DFT results

Compound & Space group & System & experiment & Functional & V/N [Å^3/atom] \\
\hline
rutile vanadium(IV) oxide & P4$_{2}$/mnm & - & volume = 9.77 Å³/atom (diffraction) & vdW-DF-cx & 9.7 \\
gallium indium arsenide Ga$_{2}$InAs$_{3}$ & P3m1 & - & - & r²SCAN & 24.6 \\
Ga$_{4}$Al$_{2}$N$_{3}$As$_{3}$ & P$\bar{4}$m2 & - & - & r²SCAN & 16.2 \\
2H-tantalum(IV) sulfide & - & +1.5% uniaxial deformation along [11$\bar{2}$0] & unstrained TaS2 (P63/mmc): volume = 19.18 Å³/atom (diffraction) & HSE06+D3(BJ) & 18.1 \\
Cs2AgPbF6 & Fm-3m & - & - & TM & 19.3 \\
SbGa$_{4}$PAs$_{4}$ & R3m & external pressure of 2 GPa & - & PET-MAD-S 1.6 (machine-learned potential) & 23.4 \\
AlBNP & P3m1 & (0001) biaxial strain, ε = +1.5% & - & GGA-PBEsol & 11.7 \\
Hf$_{2}$TiS$_{3}$Se$_{3}$ & P3m1 & - & - & r2SCAN+rVV10 & 22.8 \\
strontium aluminum telluride SrAl$_{2}$Te$_{4}$ & I422 & (001) biaxial strain, ε = -0.75% & - & MACE-MPA-0 (machine-learned potential) & 33.9 \\
intermetallic Pd$_{3}$InSnBi & R3 & - & - & MACE-MPA-0 (machine-learned potential) & 21.1 \\
Hf2NbIrO8 & Cmm2 & - & - & PET-MAD-S 1.6 (machine-learned potential) & 11.9 \\
intermetallic CoNiCuSn$_{2}$ & P3m1 & - & - & HSE06 & 15.5 \\